When La3Ag3In (space group C2/m, no. 12) is calculated with r2SCAN, the V/N is 28.1 Å³/atom.

When Ti3Nb (space group Pmmn, no. 59) is calculated with r2SCAN, the V/N is 17.4 Å³/atom.

We ran r2SCAN on rhombohedral BaCeO3 and found that its V/N is 17.2 Å³/atom. In the lab, it shows a volume of 17.32 Å³/atom (diffraction).

When InSbBr4 (space group C2/c) is calculated with r2SCAN+rVV10, the V/N is 33.6 Å³/atom.

When HfZrInC (space group P-3m1, no. 164) is calculated with r2SCAN, the V/N is 18.0 Å³/atom.

When C7H6N2O8 (space group C2, no. 5) is calculated with r2SCAN+rVV10, the V/N is 9.4 Å³/atom. Experimentally, it has a volume of 10.34 Å³/atom (293 K, diffraction).

We ran r2SCAN on LiPm2OsO6 (space group P21/c, no. 14) and found that its V/N is 12.0 Å³/atom.

When La2Ru2Ga2C (space group C2/m, no. 12) is calculated with r2SCAN, the V/N is 20.0 Å³/atom.

When C17H13ClCuN2O6 (space group P-1, no. 2) is calculated with r2SCAN+rVV10, the V/N is 10.1 Å³/atom.

We ran r2SCAN+rVV10 on C5H8N6O (space group P-1) and found that its V/N is 8.5 Å³/atom. In experiments on it, the volume is 8.69 Å³/atom (98 K, diffraction).

We ran r2SCAN+rVV10 on C16H15 (space group P-1, no. 2) and found that its V/N is 8.6 Å³/atom.

When Pd2Cm2O7 (space group Fd-3m, no. 227) is calculated with r2SCAN, the V/N is 12.6 Å³/atom.

We ran r2SCAN+rVV10 on CsRb2Ag3P2 (space group R-3m, no. 166) and found that its V/N is 28.5 Å³/atom.

When Zr4C2O (space group C2/m, no. 12) is calculated with r2SCAN, the V/N is 14.5 Å³/atom.

When C14H16N6O2 (space group Cc, no. 9) is calculated with r2SCAN+rVV10, the V/N is 9.3 Å³/atom.

We ran r2SCAN on CaGa2Si2 (space group P-3m1) and found that its V/N is 20.9 Å³/atom.

When TiNi2Zn (space group Fm-3m, no. 225) is calculated with r2SCAN, the V/N is 12.3 Å³/atom.

We ran r2SCAN on Na2NpO2Cl4 (space group C2/m) and found that its V/N is 23.1 Å³/atom.

When Cs2SeBr4 (space group I4/mmm) is calculated with r2SCAN+rVV10, the V/N is 41.2 Å³/atom.

When CaRu3B2 (space group P6/mmm) is calculated with r2SCAN, the V/N is 13.2 Å³/atom.

When VP5O15 (space group P21/m) is calculated with r2SCAN+rVV10, the V/N is 13.6 Å³/atom.

When Li2AgGeF8 (space group Cmmm) is calculated with r2SCAN, the V/N is 11.4 Å³/atom.

When SrSnF6 (space group P312, no. 149) is calculated with r2SCAN, the V/N is 17.1 Å³/atom.

We ran r2SCAN on Mg2Al3TiS8 (space group R-3m, no. 166) and found that its V/N is 19.2 Å³/atom.